{"compound": "ZnPb2H6", "space_group": "I4/mmm, #139", "method": "DFT-PBEsol", "enthalpy of formation [eV/atom]": 0.3}
{"compound": "hcp Al", "system": "+0.5% (0001) biaxial strain", "experimental value": "unstrained Al (Fm-3m): volume = 16.41 Å³/atom (diffraction)", "method": "DFT-PBEsol", "volume [A^3/atom]": 16}